TlF-I: calculated and measured properties

Lattice constant a: expt.: 3.783 Å (diffraction) | calculated: rev-vdW-DF2 3.748 Å
Volume: expt.: 21.91 Å³/atom (diffraction) | calculated: the RPA on the volume (on r²SCAN's orbitals) 21.37 Å³/atom; optB86b-vdW 21.4 Å³/atom; rev-vdW-DF2 21.86 Å³/atom; DFT (r2SCAN) 21.57 Å³/atom; r²SCAN+rVV10 21.42 Å³/atom
Lattice constant c: expt.: 6.123 Å (diffraction) | calculated: rev-vdW-DF2 6.124 Å